Calculated properties

Within r2SCAN+U, BaMoO3 (P4/mmm) is found to have a maximum local spin magnetic moment μ_spin within a sphere of 1.05 μB.
Within r2SCAN+U, Ca2CrNbO6 (Fm-3m) is found to have a maximum local spin magnetic moment μ_spin within a sphere of 2.30 μB.
Within r2SCAN, AlSnIrO6 (P-31c) is found to have a maximum local spin magnetic moment μ_spin within a sphere of 0.74 μB.
Within r2SCAN, Cu2F5 (C2/c) is found to have a maximum local spin magnetic moment μ_spin within a sphere of 0.97 μB and an energy change from the most favourable altermagnetic order to the most favourable competing order of -107 meV per magnetic atom.
HfV2Ni4As4 (Pm) was studied in r2SCAN, where its maximum local spin magnetic moment μ_spin within a sphere equals 1.76 μB.
UAsP (P4/nmm) was studied in r2SCAN, where its maximum local spin magnetic moment μ_spin within a sphere equals 1.80 μB.
Within r2SCAN, Ca2YRuO6 (Pc) is found to have a maximum local spin magnetic moment μ_spin within a sphere of 1.60 μB and an energy change from the most favourable altermagnetic order to the most favourable competing order of -0.6 meV per magnetic atom.
Within r2SCAN+U, CuTi(PO4)2 (P2_1/m) is found to have a maximum local spin magnetic moment μ_spin within a sphere of 0.75 μB.
MgPdCm2O6 (P2_1/c) was studied in r2SCAN, where its maximum local spin magnetic moment μ_spin within a sphere equals 6.37 μB and its energy change from the most favourable altermagnetic order to the most favourable competing order equals -4.1 meV per magnetic atom.
Within r2SCAN+rVV10, 3R-niobium(IV) sulfide (R3m) is found to have a maximum local spin magnetic moment μ_spin within a sphere of 0.43 μB.
Within r2SCAN, MnFePd4 (Cmmm) is found to have a maximum local spin magnetic moment μ_spin within a sphere of 4.03 μB.
Cs2RhVS4 (Fddd) was studied in r2SCAN+rVV10, where its maximum local spin magnetic moment μ_spin within a sphere equals 0.99 μB.
TlAg2MoCl8 (P-1) was studied in r2SCAN+U+rVV10, where its maximum local spin magnetic moment μ_spin within a sphere equals 2.12 μB.
Within r2SCAN, TaVSb4 (Cm) is found to have a maximum local spin magnetic moment μ_spin within a sphere of 0.47 μB.
Experimentally, Yb3Pt4 (R-3) has an ordered moment of 0.81 μB (for Yb, unsaturated, as the Néel temperature is 2.4 K, at 1.4 K, by neutron diffraction, on a powder). Yb3Pt4 (R-3) was studied in r2SCAN, where its maximum local spin magnetic moment μ_spin within a sphere equals 0.51 μB.
Within r2SCAN, ScTi3Mn8 (Cm) is found to have a maximum local spin magnetic moment μ_spin within a sphere of 3.17 μB.
SrAg3F6 (Cmmm) was studied in r2SCAN, where its maximum local spin magnetic moment μ_spin within a sphere equals 0.46 μB.
Y2NiPdO6 (P2_1/c) was studied in r2SCAN+U, where its maximum local spin magnetic moment μ_spin within a sphere equals 1.63 μB and its energy change from the most favourable altermagnetic order to the most favourable competing order equals -6.2 meV per magnetic atom.
Within r2SCAN, Sr2PtN2 (I4/mmm) is found to have a maximum local spin magnetic moment μ_spin within a sphere of 0.52 μB.
Within r2SCAN, EuAg2Si2 (I4/mmm) is found to have a maximum local spin magnetic moment μ_spin within a sphere of 6.75 μB.
Within r2SCAN+U, MnV4O12 (P1) is found to have a maximum local spin magnetic moment μ_spin within a sphere of 2.51 μB.
Within r2SCAN+rVV10, MnScInSe3 (P2_1/m) is found to have a maximum local spin magnetic moment μ_spin within a sphere of 4.06 μB.
RaCuTe2O7 (Ama2) was studied in r2SCAN+U, where its maximum local spin magnetic moment μ_spin within a sphere equals 0.71 μB and its energy change from the most favourable altermagnetic order to the most favourable competing order equals -12 meV per magnetic atom.
BaFeC (P4/nmm) was studied in r2SCAN+rVV10, where its maximum local spin magnetic moment μ_spin within a sphere equals 1.56 μB.
Within r2SCAN, Y4Fe7Ge6 (Im-3m) is found to have a maximum local spin magnetic moment μ_spin within a sphere of 3.11 μB.
Mn3Cr2Nb(PO4)6 (P1) was studied in r2SCAN+U, where its maximum local spin magnetic moment μ_spin within a sphere equals 4.13 μB.
Within r2SCAN, Zr7Co2Se2 (Imm2) is found to have a maximum local spin magnetic moment μ_spin within a sphere of 0.40 μB.
Within r2SCAN+U, SnVSbO6 (P-31c) is found to have a maximum local spin magnetic moment μ_spin within a sphere of 1.53 μB.
FeZr4Se8 (C2/m) was studied in r2SCAN, where its maximum local spin magnetic moment μ_spin within a sphere equals 3.11 μB.
La7HgBr12 (R-3) was studied in r2SCAN+rVV10, where its maximum local spin magnetic moment μ_spin within a sphere equals 0.51 μB.
Within r2SCAN, Ti3PdIn2 (P4/mmm) is found to have a maximum local spin magnetic moment μ_spin within a sphere of 1.10 μB.
Within r2SCAN, MnRuAl12 (Amm2) is found to have a maximum local spin magnetic moment μ_spin within a sphere of 1.08 μB.